{"compound": "CaO8SrW2", "space_group": "I-4m2, tetragonal", "method": "r2SCAN", "theoretical SOC-corrected minimum direct gap [eV]": 4.98}
{"compound": "BaSb", "space_group": "P-62m, hexagonal", "method": "r2SCAN+rVV10", "theoretical SOC-corrected minimum direct gap [eV]": 0.74}
{"compound": "Ag2NbO6Ta", "space_group": "P4/mmm, tetragonal", "method": "r2SCAN", "theoretical SOC-corrected minimum direct gap [eV]": 1.92}
{"compound": "O8Pb3Ra2", "space_group": "C2/m, monoclinic", "method": "r2SCAN", "theoretical SOC-corrected minimum direct gap [eV]": 1.59}
{"compound": "C12H11IO", "space_group": "P-1, triclinic", "method": "r2SCAN+rVV10", "theoretical SOC-corrected minimum direct gap [eV]": 3.74}
{"compound": "In2Te8Zn5", "space_group": "I-4m2, tetragonal", "method": "r2SCAN+rVV10", "theoretical SOC-corrected minimum direct gap [eV]": 0.89}
{"compound": "F3O4PSn3", "space_group": "R3, rhombohedral", "method": "r2SCAN", "theoretical SOC-corrected minimum direct gap [eV]": 4.28, "measured": "optical gap = 4.31 eV (at room temperature, by diffuse reflectance, on a powder)"}
{"compound": "CsI6MgY", "space_group": "P312, trigonal", "method": "r2SCAN+rVV10", "theoretical SOC-corrected minimum direct gap [eV]": 3.30}
{"compound": "TlCdO(PO4)", "space_group": "C2/c", "method": "r2SCAN", "theoretical SOC-corrected minimum direct gap [eV]": 1.89}
{"compound": "WO2(SeO3)", "space_group": "Cc", "method": "r2SCAN", "theoretical SOC-corrected minimum direct gap [eV]": 2.79}
{"compound": "AuH3K", "space_group": "I4/mmm, tetragonal", "method": "r2SCAN", "theoretical SOC-corrected minimum direct gap [eV]": 2.00}
{"compound": "GeRb4SnZn2", "space_group": "Amm2, orthorhombic", "method": "r2SCAN", "theoretical SOC-corrected minimum direct gap [eV]": 0.70}